DFT results

According to PBE, PbB$_{2}$SnO$_{6}$ in R$\bar{3}$, rhombohedral has a formation energy per atom of -2.0 eV/atom.

At the BLYP level, SnNiTi$_{5}$Ge in Amm2, orthorhombic (remark: doubtful: it includes the strain energy of another functional's geometry) shows a formation energy per atom of -0.2 eV/atom.

At the LDA level, MoVS4 in P-6m2 (remark: doubtful: it includes the strain energy of another functional's geometry) shows a formation energy per atom of -1.1 eV/atom.

According to PBE, Pb$_{4}$SSe$_{2}$Te in R3m, rhombohedral has a formation energy per atom of -0.5 eV/atom.

At the PBEsol level, In$_{3}$P$_{2}$As in P3m1, trigonal shows a formation energy per atom of -0.2 eV/atom.

According to PBE, Zn$_{2}$SnO$_{3}$ in P3m1, trigonal has a formation energy per atom of -1.2 eV/atom.

According to PET-OMAD-S (machine-learned potential), RuSe$_{2}$ in P6$_{3}$/mmc, hexagonal (remark: doubtful: it includes the strain energy of another functional's geometry) has a formation energy per atom of -0.2 eV/atom. Experimentally, RuSe2 (Pa-3) has a formation enthalpy of -160 kJ/mol (at 298 K, from decomposition pressures).

According to r2SCAN, ScPb2TaO6 in Amm2 has a formation energy per atom of -2.6 eV/atom.

According to PET-OMat-S (machine-learned potential), Ge5STe4 in I4/mmm has a formation energy per atom of -0.1 eV/atom.

At the r2SCAN level, MoW$_{3}$GeSi$_{7}$ in Cm, monoclinic shows a formation energy per atom of -0.3 eV/atom.

At the r2SCAN level, NiCo$_{5}$W$_{2}$Ti$_{2}$ in P4/mmm, tetragonal (remark: doubtful: it includes the strain energy of another functional's geometry) shows a formation energy per atom of -0.1 eV/atom.

At the PBE level, Ti$_{3}$Nb$_{2}$N$_{5}$ in Immm, orthorhombic shows a formation energy per atom of -1.5 eV/atom.